crystal	symmetry	case	functional	remark	result	experimental value
tetragonal GaIn2As3	#119	-	GGA-PBEsol	-	lattice constant a 4.197 Å; cell length c 17.94 Å	-
hexagonal TaSe2 (tantalum diselenide)	#194	two-dimensional (2D) nanosheet, 3L	PBE+D3(BJ)	-	E_vac − EF 5.40 eV	TaSe2 (P63/mmc): work function = 5.5 eV (film, 4 layers, in-situ ultraviolet photoemission)
(11-20) hexagonal CuCo surface	#187	3.7-Å-thick slab	PET-OMat-S (machine-learned potential)	-	surface energy σ 2.01 J/m^2	-
orthorhombic NbTaLu2O8	#71	-	GGA-PBEsol	-	formation energy from the elements -3.17 eV per atom	-
(010) monoclinic Sc2Sb2SeTe5 surface	#8	8.0-Å-thick slab	GGA-PBE	-	calculated band gap 0.33 eV	-
trigonal Cs3P2Cl9	#164	-	GGA-PBEsol	doubtful	electron band mass 0.56 m_0	-
tetragonal NbSiAs	#129	neutral vacant niobium site, 24-site supercell	GGA-PBEsol	-	average outward displacement of the defect's nearest neighbors -0.034 Å; largest displacement of a host atom 0.076 Å	-
LaCr2BO6	R32	-	MS2	-	calculated largest eigenvalue gap in the neighborhood of the Fermi level 2.453 eV; calculated occupied-unoccupied gap 2.453 eV	-